Ag2MgSiTe4 [I-4]
functional: r2SCANh
theoretical least direct gap: 1.88 eV
theoretical band gap with spin-orbit coupling: 1.69 eV
density: 5.18 g/cm³
energy above competing phases: 3 meV/atom

RbLaW2O8 [C2/m]
functional: HSE06
theoretical least direct gap: 5.24 eV
theoretical band gap with spin-orbit coupling: 5.16 eV

K2CdSnTe4 [I-42m]
functional: HSE06
theoretical least direct gap: 1.69 eV
theoretical band gap with spin-orbit coupling: 1.31 eV

chalcopyrite AgInS2 [I-42d]
functional: HSE06
theoretical least direct gap: 1.52 eV
theoretical band gap with spin-orbit coupling: 1.51 eV
density: 4.80 g/cm³
energy above competing phases: -63 meV/atom
measured: band gap = 1.9 eV (chalcopyrite, direct, at unspecified low temperature, electroreflectance), band gap = 1.87 eV (tetragonal chalcopyrite), density = 5 g/cm³ (chalcopyrite, X-ray)

MgHg3S4 [I-42m]
functional: HSE06
theoretical least direct gap: 1.35 eV
theoretical band gap with spin-orbit coupling: 1.34 eV

AlSiTe₃ [#162]
functional: optB86b-vdW
theoretical least direct gap: 1.18 eV

Li3As [P63/mmc]
functional: PBEsol
theoretical least direct gap: 1.80 eV

epsilon-Ag2V4O11 [C2/m]
functional: HSE06
theoretical least direct gap: 2.11 eV
theoretical band gap with spin-orbit coupling: 1.86 eV
measured: Ag2V4O11 (C2/m): band gap = 2.0 eV (nanostructure, diffuse reflectance)

AgCuCdSiSe₄ [#7]
functional: HSE06
theoretical least direct gap: 1.46 eV
theoretical band gap with spin-orbit coupling: 1.43 eV

CaSc₂Se₄ [#10]
functional: HSEsol
theoretical least direct gap: 1.43 eV
density: 4.28 g/cm³
energy above competing phases: 9 meV/atom

Ca₆HfO₈ [#225]
functional: r2SCAN0
theoretical least direct gap: 6.98 eV
density: 4.24 g/cm³
energy above competing phases: 13 meV/atom

pyrochlore Gd₂Sn₂O₇
functional: HSE06
theoretical least direct gap: 4.59 eV
density: 7.70 g/cm³
energy above competing phases: -85 meV/atom
measured: band gap = 4.9 eV (experimental value quoted from Pei et al.)

Cu₆Zn₃Sn₃Se₄S₈ [#8]
functional: HSE06
theoretical least direct gap: 1.02 eV
theoretical band gap with spin-orbit coupling: 1.01 eV
density: 4.91 g/cm³
energy above competing phases: 9 meV/atom

CuCdAlS₃ [#20]
functional: HSE06
theoretical least direct gap: 2.43 eV
theoretical band gap with spin-orbit coupling: 2.41 eV
density: 3.98 g/cm³
energy above competing phases: 20 meV/atom

KMgSb [P4/nmm]
functional: HSE06
theoretical least direct gap: 1.89 eV
theoretical band gap with spin-orbit coupling: 1.67 eV

PbAlO(BO3) [Pnma]
functional: HSE06
theoretical least direct gap: 4.29 eV
density: 6.27 g/cm³
energy above competing phases: -17 meV/atom

orthorhombic YCrO₃
functional: HSE06
theoretical least direct gap: 4.52 eV

La₃CuSiS₇ [#173]
functional: HSE06
theoretical least direct gap: 2.81 eV
theoretical band gap with spin-orbit coupling: 2.63 eV

BaMgO2 [P3121]
functional: r²SCAN
theoretical least direct gap: 3.88 eV

V₂MoO₈ [#35]
functional: HSE06
theoretical least direct gap: 2.61 eV
theoretical band gap with spin-orbit coupling: 2.12 eV

La₂Ta₂(PO₄)₄(SO₄)(SeO₄) [#1]
functional: HSE06
theoretical least direct gap: 4.71 eV
theoretical band gap with spin-orbit coupling: 4.68 eV
density: 3.83 g/cm³
energy above competing phases: 59 meV/atom

orthorhombic ZnSnN₂ [#33]
functional: HSE06
theoretical least direct gap: 1.33 eV
theoretical band gap with spin-orbit coupling: 1.33 eV

ZrMo2O8 [C2/m]
functional: HSE06
theoretical least direct gap: 4.56 eV
theoretical band gap with spin-orbit coupling: 4.51 eV

KY₂AgS₄ [#63]
functional: HSE06
theoretical least direct gap: 2.32 eV
theoretical band gap with spin-orbit coupling: 2.20 eV